Simulation summary

Within GGA-PBE, Ti$_{2}$ZrMoSi$_{4}$ (C2/m, No. 12) is found to have an average DOS within approximately ±0.2 eV of the Fermi level of 0.564 states/eV per atom.
FeCoNi (P2/m, No. 10) (ε_[001] = -1.6%, uniaxial) was studied in GGA-PBE, where its average DOS within approximately ±0.2 eV of the Fermi level equals 0.816 states/eV per atom, its spin polarization near E$_{F}$ equals -62.14 %, its largest atomic spin magnetic moment equals 2.638 μ_B, its strain energy per atom equals 2.989 meV per atom and its uniaxial stress σ (positive in tension) equals -5.279 GPa.
Within LDA, As3Se2S (P-3m1) (remark: doubtful) is found to have an average DOS within approximately ±0.2 eV of the Fermi level of 0.574 states/eV per atom.
As measured, unstrained Ni3Al (cubic Cu3Au type (L1_2), Pm-3m) has an ordered moment of 0.075 μB (for Ni, magnetisation). Within GGA-PBEsol, γ′-Ni$_{3}$Al (Pm$\bar{3}$m, No. 221) (ε_[001] = +0.8%, uniaxial) is found to have an average DOS within approximately ±0.2 eV of the Fermi level of 0.906 states/eV per atom, an average Fermi velocity of 2.379 10⁵ m/s, a spin polarization near E$_{F}$ of -39.01 %, a largest atomic spin magnetic moment of 0.239 μ_B, a strain energy per atom of 0.272 meV per atom and a uniaxial stress σ (positive in tension) of 1.090 GPa.